DFT results

We ran AM05 on chalcopyrite zinc tin nitride (I4̄2d, tetragonal) (remark: without LO-TO splitting) and found that its highest phonon wavenumber at q = 0 (without LO–TO splitting) is 626 1/cm.

When rock salt indium monoselenide (under biaxial strain of +1.5% in the (001) plane) is calculated with PET-OMAD-S (machine-learned potential), the total energy per atom referenced to zero strain is 3.064 meV per atom and the average in-plane normal stress (+ tensile, − compressive) is 1.274 GPa.

We ran RPA@r2SCAN on Pt2AlGaGe2 (P-4m2) and found that its E_mix (ref. PtAlGe and PtGaGe, both F4̄3m) is -2.633 meV per atom.

When Ir₂HfSc₂ (P3̄m1, trigonal) (+2.25% [112̄0] uniaxial strain) is calculated with DFT (PBEsol), the mean atomic volume is 19.4 Å3/atom.

We ran PET-OMat-S (machine-learned potential) on ZnCu₃La₄ (P4/mmm, tetragonal) (at a pressure of 8 GPa) (remark: without LO-TO splitting) and found that its highest phonon wavenumber at q = 0 (without LO–TO splitting) is 146 1/cm.

When Sc₄Sb₃Se (Cmmm, orthorhombic) is calculated with DFT (PBEsol), the θD^el is 322.5 K.

When ordered Ba₀.₂₅Ca₀.₇₅Se (P4/mmm, tetragonal) (at a pressure of 8 GPa) is calculated with DFT (PBEsol) (remark: without LO-TO splitting), the highest phonon wavenumber at q = 0 (without LO–TO splitting) is 276 1/cm.

When YSc3In2N6 (P2/m) is calculated with HISS, the calculated Eg is 2.51 eV.

We ran SevenNet-0 (machine-learned potential) on RbCs2NbO4 (I-42m) and found that its elastic stiffness constant C44 is 5.40 GPa, its Poisson's ratio (Voigt–Reuss–Hill average) is 0.371, its polycrystalline longitudinal sound velocity is 2.897 km s⁻¹, its aggregate shear-wave velocity VS is 1.313 km s⁻¹ and its θD^el is 145.9 K.

We ran DFT (PBEsol) on Ti₃O (R3̄c, rhombohedral) and found that its mean atomic volume is 13.3 Å3/atom. Measurements on Ti3O (P-31c) find a volume of 13.72 Å³/atom (diffraction).

When Al₇As₅Sb₂ (R3m, rhombohedral) (at a pressure of 1.5 GPa) is calculated with DFT (r2SCAN) (remark: without LO-TO splitting), the highest phonon wavenumber at q = 0 (without LO–TO splitting) is 393 1/cm.

When Al₆CuIr₂ (P3̄m1, trigonal) is calculated with TM, the mean atomic volume is 16.3 Å3/atom.

We ran DFT (LDA) on K₃RbCs₂TeS₂Se₃ (P1, triclinic) and found that its directionally averaged hole effective mass (harmonic mean) is 3.228 m_e and its E_mix (ref. Rb₃K₃TeS₂Se₃ and Cs₃K₃TeS₂Se₃, both R3) is 0.227 meV per atom.

We ran DFT (r2SCAN) on Fe₃Cd₂Si (R3̄m, rhombohedral) (under biaxial strain of +1.6% in the (0001) plane) and found that its lattice parameter a is 5.264 Å, its c lattice constant is 11.28 Å, its density is 7.737 g/cm^3, its average distance from each atom to its closest neighbor is 2.541 Å, its minimum first-shell coordination distance d_min of Fe is 2.417 Å and its d_max from Fe to its first coordination shell is 2.978 Å.

When Sn₂CdPbTe₄ (P2/m, monoclinic) (-1.6% [001] uniaxial strain) is calculated with PET-OMat-S (machine-learned potential), the lowest optical-branch frequency at the BZ center (negative for an imaginary mode) is 15.16 1/cm.

We ran DFT (r2SCAN) on In₅CoLa (P4/mmm, tetragonal) and found that its mean atomic volume is 23.4 Å3/atom.

When lithium stannate (Cmmm, orthorhombic) is calculated with WC, the enthalpy of formation is -1.94 eV per atom.

We ran mTASK on palladium tetrafluoride (Fdd2, orthorhombic) (under biaxial strain of +0.8% in the (001) plane) and found that its calculated Eg is 1.59 eV.

We ran AK13 on Cu₂CaSiS₄ (I4̄2m, tetragonal) and found that its CBM effective mass is 1.31 m_e.

When Zn₃TeS₂ (I2₁2₁2₁, orthorhombic) is calculated with DFT (r2SCAN), the lowest optical-branch frequency at the BZ center (negative for an imaginary mode) is 52.38 1/cm.

We ran DFT (r2SCAN) on LiNa2BN2 (I4/mmm) (remark: doubtful) and found that its directionally averaged hole effective mass (harmonic mean) is 2.688 m_e.

When HgZnS2 (Pna21) (-1% biaxial strain in the (001) plane) is calculated with HLE16, the calculated smallest direct gap is 1.956 eV.

We ran evGW0@PBEsol on InScO₃ (R3̄, rhombohedral) and found that its calculated Eg is 4.90 eV.

When ZnPdRhMg (F4̄3m, cubic) is calculated with DFT (r2SCAN), the electron-phonon resistivity at 300 K is 4.9 μΩ cm.

We ran hybrid DFT (HSE06) on Ga₂AgAu₂ (P3̄m1, trigonal) (remark: doubtful: it relaxed to a cell whose proportions differ from the given one's by over 8%) and found that its mean atomic volume is 19.0 Å3/atom.

When ZnMgSi₂Sb₂P₂ (C2, monoclinic) is calculated with DFT (r2SCAN), the directionally averaged hole effective mass (harmonic mean) is 0.239 m_e and the E_mix (ref. MgZnSi₂P₄ and MgZnSi₂Sb₄, both I4̄) is 61.68 meV per atom.

We ran DFT (PBEsol) on Mg2PtPd (P4/mmm) and found that its K0 is 120 GPa.

We ran MS0 on NiPd₂Co (P4/mmm, tetragonal) (remark: doubtful: the cell isn't fully relaxed) and found that its net magnetic moment μ is 0.98 μB/atom.

We ran hybrid DFT (HSE06) on Cd3ZnSe3Te (Pm) (-1.6% biaxial strain in the (010) plane) and found that its d_max from Cd to its first coordination shell is 2.811 Å and its out-of-plane strain normal to (010) is 1.647 %.

When Ni₂IrSr₂ (Immm, orthorhombic) is calculated with DFT (PBEsol), the electron-phonon resistivity at 300 K is 23.8 μΩ cm.

When Li3H3N2 (Pm) is calculated with DFT (r2SCAN), the enthalpy of formation is -0.55 eV per atom.

We ran optB88-vdW on Sn₂La (Fd3̄m, cubic) and found that its enthalpy of formation is -0.42 eV per atom.